V$_2$O$_5$ [I4/mmm], at a pressure of 12 GPa; GGA-PBEsol; volume 14.0 Å³ per atom; vs experiment: V2O5 (Pmmn) at ambient pressure: volume 12.80 Å³/atom (292 K, diffraction)